First-principles data

1. C9H10BrNO (Cc): HSE06 calculated electronic band gap 4.10 eV
2. C8H6O4 (P-1): r²SCAN+rVV10 atomic volume 9.1 Å^3/atom; vs measured: volume = 9.85 Å³/atom (298 K, diffraction)